First-principles data

Compound	Space group	expt.	Method	Remark	Maximum zone-center phonon frequency (no LO-TO splitting) [cm-1]
KNbO3	R-3	KNbO3 (orthorhombic perovskite, Amm2): highest zone-centre phonon = 600 cm⁻¹ (ceramic, 300 K, Raman)	r2SCANh	without LO-TO splitting	802
orthorhombic FeSbO₄ (iron antimonate)	#65	-	r2SCAN+U	without LO-TO splitting	759